[GGA-PBEsol] CuMn3Zn4 in Cmmm, #65, +3.6% shear strain between [010] and [001]: mean distance to the nearest neighbour = 2.563 Å, shortest distance from Cu to its first shell of neighbours = 2.549 Å, longest distance from Cu to its first shell of neighbours = 2.782 Å
[DFT-LDA] CaO6Pb2Sr in I-42m, #121 (remark: doubtful): hole mass (harmonic mean over directions) = 0.696 m_e
[DFT-LDA] O4S2SnSr2Zr in I4/m, #87 (remark: doubtful): hole mass (harmonic mean over directions) = 1.315 m_e
[GGA-PBE] MnP-type NiSi in Pnma, +1.2% uniaxial strain along [001]: lattice constant a = 5.192 Å, lattice constant b = 3.325 Å, lattice constant c = 5.686 Å, density = 5.872 g/cm³, mean distance to the nearest neighbour = 2.289 Å, shortest distance from Ni to its first shell of neighbours = 2.289 Å; vs observed: NiSi (Pnma): a = 5.18, b = 3.34, c = 5.62 Å (diffraction, on the paper's own axes); unstrained NiSi (Pnma): density 5.93 g/cm³
[MACE-MPA-0+D3(BJ) (machine-learned potential)] HfPtSe4 in P2/m, #10, +1.5% uniaxial strain along [001]: energy relative to the unstrained cell = 0.846 meV/atom, uniaxial stress, positive in tension = 0.806 GPa
[SCAN] AsNbPTa in Imm2, #44: density of states within about 0.2 eV of the Fermi level = 0.149 states/eV per atom
[rev-vdW-DF2] NbSe3TeW in P3m1, #156, -2% biaxial strain in the (0001) plane: lattice constant a = 3.367 Å, lattice constant c = 13.23 Å, density = 8.195 g/cm³, mean distance to the nearest neighbour = 2.598 Å, shortest distance from Te to its first shell of neighbours = 2.724 Å, longest distance from Te to its first shell of neighbours = 2.724 Å
[GGA-PBEsol] AlCuMo2S8 in P2, #3: formation energy = -0.49 eV per atom